rhombohedral Cd1 S1 Se3 Zn3 (space group R3m), uniaxial strain ε = -2% along [1-100] by DFT (LDA) → computed smallest valence-to-conduction band gap at the same k-point 1.042 eV
MgZn2O3 (space group P3m1), on the lattice of CdZn2O3 by DFT-HSE06 → computed smallest valence-to-conduction band gap at the same k-point 2.704 eV [lab value: MgZn2O3 (alloy, P63mc): band gap = 3.99 eV (film, optical transmission)]